DFT results

| compound | symmetry | case | theory | result | experiment |
|---|---|---|---|---|---|
| Mo4S5SeTe2 | P3m1, No. 156 | external pressure of 4 GPa | PBE+D3(BJ) | lattice constant a 3.207 angstrom; c lattice constant 24.14 angstrom; calculated density 6.784 g cm⁻³; mean nearest-neighbor separation 2.453 angstrom; shortest Se–neighbor distance in the first coordination shell 2.513 angstrom; longest Se bond length in the first coordination shell 2.513 angstrom | - |
| AlB3N4 | Pmm2, No. 25 | external pressure of 4.5 GPa | PBE+D3(BJ) | lattice constant a 2.628 angstrom; b-axis lattice constant 5.855 angstrom; c lattice constant 4.690 angstrom; calculated density 2.656 g cm⁻³; mean nearest-neighbor separation 1.494 angstrom; shortest B–neighbor distance in the first coordination shell 1.362 angstrom | - |
| SnS2 | Fd-3m, No. 227 | -1.6% [111] uniaxial strain | PBEsol | lattice constant a 10.32 angstrom; calculated density 4.420 g cm⁻³; mean nearest-neighbor separation 2.565 angstrom; shortest Sn–neighbor distance in the first coordination shell 2.561 angstrom; longest Sn bond length in the first coordination shell 2.576 angstrom; mean transverse strain ε_trans 0.294 % | unstrained SnS2 (hexagonal, P-3m1): density 4.5 g/cm³ |
| NbMoS4 | P-6m2, No. 187 | - | PBE+D3(BJ) | lattice constant a 3.224 angstrom; c lattice constant 11.95 angstrom; calculated density 4.897 g cm⁻³; mean nearest-neighbor separation 2.432 angstrom; shortest Nb–neighbor distance in the first coordination shell 2.448 angstrom; longest Nb bond length in the first coordination shell 2.448 angstrom | - |
| ordered TaS0.75Se1.25 | Pm, No. 6 | ε_biax = -1% in the (001) plane | PBE+D3(BJ) | lattice constant a 5.793 angstrom; b-axis lattice constant 3.342 angstrom; c lattice constant 12.56 angstrom; calculated density 8.298 g cm⁻³; mean nearest-neighbor separation 2.509 angstrom; shortest S–neighbor distance in the first coordination shell 2.447 angstrom | - |
| BaSrTa2O6 | Amm2, No. 38 | external pressure of 16 GPa | PBE | lattice constant a 7.648 angstrom; b-axis lattice constant 3.089 angstrom; c lattice constant 10.56 angstrom; calculated density 9.091 g cm⁻³; mean nearest-neighbor separation 2.134 angstrom; shortest O–neighbor distance in the first coordination shell 1.983 angstrom | - |
| CuInO2 | P3m1, No. 156 | +3% [0001] uniaxial strain | PBEsol | lattice constant a 3.408 angstrom; c lattice constant 5.502 angstrom; calculated density 6.312 g cm⁻³; mean nearest-neighbor separation 2.058 angstrom; shortest O–neighbor distance in the first coordination shell 2.000 angstrom; longest O bond length in the first coordination shell 2.237 angstrom | - |
| Ba2TiZrO6 | P4/mmm, No. 123 | - | r2SCAN | lattice constant a 5.781 angstrom; c lattice constant 4.125 angstrom; calculated density 6.142 g cm⁻³; mean nearest-neighbor separation 2.185 angstrom; shortest Ti–neighbor distance in the first coordination shell 1.977 angstrom; longest Ti bond length in the first coordination shell 2.062 angstrom | - |
| NbMoN2 | P-3m1, No. 164 | ε_biax = +1% in the (11-20) plane | PBEsol | lattice constant a 2.885 angstrom; c lattice constant 5.772 angstrom; calculated density 8.730 g cm⁻³; mean nearest-neighbor separation 2.188 angstrom; shortest Mo–neighbor distance in the first coordination shell 2.178 angstrom; longest Mo bond length in the first coordination shell 2.182 angstrom | - |
| TiPt6Si6 | P6/mmm | at 10 GPa | PBEsol | lattice constant a 5.351 angstrom; c lattice constant 7.606 angstrom; calculated density 12.21 g cm⁻³; mean nearest-neighbor separation 2.456 angstrom; mean distance d_avg of the 2 nearest atoms from the Ti site 2.589 angstrom | - |
| Cu2NiPbS4 | I-4 | -0.8% uniaxial strain along [001] | PBEsol | lattice constant a 5.439 angstrom; c lattice constant 10.32 angstrom; calculated density 5.671 g cm⁻³; mean nearest-neighbor separation 2.252 angstrom; shortest S–neighbor distance in the first coordination shell 2.171 angstrom; longest S bond length in the first coordination shell 2.265 angstrom | - |
| Ni3Au5 | P4mm, No. 99 | - | PBE | lattice constant a 2.915 angstrom; c lattice constant 14.39 angstrom; calculated density 15.76 g cm⁻³; mean nearest-neighbor separation 2.636 angstrom | - |
| Ti3NiAl2C | Fd-3m | - | PBE | lattice constant a 11.46 angstrom | - |
| ReCl6 | R-3, No. 148 | external pressure of 4 GPa | r2SCAN+rVV10 | lattice constant a 5.674 angstrom; c lattice constant 15.61 angstrom; calculated density 4.568 g cm⁻³; mean nearest-neighbor separation 2.270 angstrom; shortest Re–neighbor distance in the first coordination shell 2.270 angstrom; longest Re bond length in the first coordination shell 2.270 angstrom | - |
| In6NP3Sb2 | P3m1, No. 156 | -0.8% [1-100] uniaxial strain | r2SCAN | lattice constant a 4.190 angstrom; c lattice constant 20.99 angstrom; calculated density 5.377 g cm⁻³; mean nearest-neighbor separation 2.514 angstrom; shortest P–neighbor distance in the first coordination shell 2.518 angstrom; longest P bond length in the first coordination shell 2.597 angstrom | - |
| ordered RuGe0.75Si0.25 | R3, No. 146 | ε_biax = -2% in the (0001) plane | r2SCAN | lattice constant a 6.712 angstrom; c lattice constant 8.382 angstrom; calculated density 9.907 g cm⁻³; mean nearest-neighbor separation 2.424 angstrom; shortest Ru–neighbor distance in the first coordination shell 2.421 angstrom; longest Ru bond length in the first coordination shell 2.961 angstrom | - |
| RuCo3Si8 | C2/m | - | PBEsol | lattice constant a 12.61 angstrom; b-axis lattice constant 3.776 angstrom; c lattice constant 6.644 angstrom; calculated density 5.332 g cm⁻³; mean nearest-neighbor separation 2.304 angstrom; ∠(a, c) of the conventional cell 98.26 ° | - |
| CuAu-type In0.5Ga0.5P | - | - | PBE | lattice constant a 4.041 angstrom; c lattice constant 5.767 angstrom; calculated density 4.346 g cm⁻³; mean nearest-neighbor separation 2.449 angstrom | - |
| InGaAl2N4 | P-6m2, No. 187 | external pressure of 6 GPa | r2SCAN | lattice constant a 3.429 angstrom; c lattice constant 8.807 angstrom; calculated density 5.453 g cm⁻³; mean nearest-neighbor separation 1.980 angstrom; shortest In–neighbor distance in the first coordination shell 1.980 angstrom; longest In bond length in the first coordination shell 1.980 angstrom | - |
| Eu2SmRu2Ge2 | Pbcm, No. 57 | - | PBE+U | lattice constant a 6.003 angstrom; b-axis lattice constant 7.868 angstrom; c lattice constant 13.67 angstrom | - |
| RuPd2NiSi4 | Pm, No. 6 | +2.4% [100] uniaxial strain | PBEsol | lattice constant a 5.732 angstrom; b-axis lattice constant 3.079 angstrom; c lattice constant 6.148 angstrom; calculated density 7.422 g cm⁻³; mean nearest-neighbor separation 2.373 angstrom; shortest Ni–neighbor distance in the first coordination shell 2.320 angstrom | - |
| ordered MoS1.5Te0.5 | Imm2, No. 44 | -1.6% [100] uniaxial strain | PBE+D3(BJ) | lattice constant a 3.177 angstrom; b-axis lattice constant 25.71 angstrom; c lattice constant 5.571 angstrom; calculated density 6.066 g cm⁻³; mean nearest-neighbor separation 2.447 angstrom; shortest S–neighbor distance in the first coordination shell 2.382 angstrom | - |
| orthorhombic La2TiO5 | - | - | PBE | lattice constant a 11.06 angstrom; b-axis lattice constant 3.933 angstrom; c lattice constant 11.54 angstrom; calculated density 5.367 g cm⁻³; mean nearest-neighbor separation 2.084 angstrom; shortest La–neighbor distance in the first coordination shell 2.394 angstrom | a = 11.007, b = 3.944, c = 11.4 Å (293 K, diffraction, on the paper's own axes), density 5500 kg/m³ |
| Ag6ZnSi | Pmm2, No. 25 | ε_biax = +1.5% in the (001) plane | PBE | lattice constant a 2.995 angstrom; b-axis lattice constant 9.277 angstrom; c lattice constant 5.002 angstrom; calculated density 8.851 g cm⁻³; mean nearest-neighbor separation 2.797 angstrom; shortest Zn–neighbor distance in the first coordination shell 2.767 angstrom | - |
| PdNi3Ge2Si2 | Pm, No. 6 | -3% [100] uniaxial strain | PBE | lattice constant a 5.236 angstrom; b-axis lattice constant 3.503 angstrom; c lattice constant 5.937 angstrom; calculated density 7.381 g cm⁻³; mean nearest-neighbor separation 2.343 angstrom; shortest Ni–neighbor distance in the first coordination shell 2.304 angstrom | - |
| SrV7O12 | R-3, No. 148 | - | PBE+U | lattice constant a 10.77 angstrom; c lattice constant 6.577 angstrom | - |
| VSiC2 | P6_3mc, No. 186 | external pressure of 5 GPa | PBEsol | lattice constant a 3.077 angstrom; c lattice constant 10.36 angstrom; calculated density 4.031 g cm⁻³; mean nearest-neighbor separation 1.887 angstrom; mean distance d_avg of the 4 nearest atoms from the V site 1.936 angstrom | - |
| Ge2ZrTiO8 | P2, No. 3 | ε_biax = -0.75% in the (001) plane | r2SCAN | lattice constant a 5.328 angstrom; b-axis lattice constant 5.347 angstrom; c lattice constant 5.555 angstrom; calculated density 4.927 g cm⁻³; mean nearest-neighbor separation 1.895 angstrom; shortest Ge–neighbor distance in the first coordination shell 1.853 angstrom | - |
| WP2 | C2/m, No. 12 | - | r2SCAN | lattice constant a 8.483 angstrom; b-axis lattice constant 3.189 angstrom; c lattice constant 7.475 angstrom; calculated density 9.255 g cm⁻³; mean nearest-neighbor separation 2.386 angstrom; ∠(a, c) of the conventional cell 119.3 ° | a = 8.49, b = 3.162, c = 7.456 Å (alpha, monoclinic OsGe2-type, single crystal, single-crystal X-ray diffraction, on the paper's own axes), density 9.3 g/cm³ (α) |
| Ag2Al2SeS3 | C2 | - | PBEsol | lattice constant a 11.97 angstrom; b-axis lattice constant 5.657 angstrom; c lattice constant 5.736 angstrom; calculated density 4.304 g cm⁻³; mean nearest-neighbor separation 2.339 angstrom; ∠(a, c) of the conventional cell 117.9 ° | - |
| PHF2 | P2_12_12_1, No. 19 | external pressure of 3 GPa | r2SCAN+D3(BJ) | lattice constant a 4.040 angstrom; b-axis lattice constant 5.819 angstrom; c lattice constant 7.190 angstrom; calculated density 2.750 g cm⁻³; mean nearest-neighbor separation 1.503 angstrom; shortest H–neighbor distance in the first coordination shell 1.398 angstrom | - |
| WMo6 | Fmmm, No. 69 | ε_biax = -3% in the (010) plane | PBEsol | lattice constant a 3.038 angstrom; b-axis lattice constant 4.552 angstrom; c lattice constant 30.13 angstrom; calculated density 12.11 g cm⁻³; mean nearest-neighbor separation 2.631 angstrom; shortest W–neighbor distance in the first coordination shell 2.647 angstrom | - |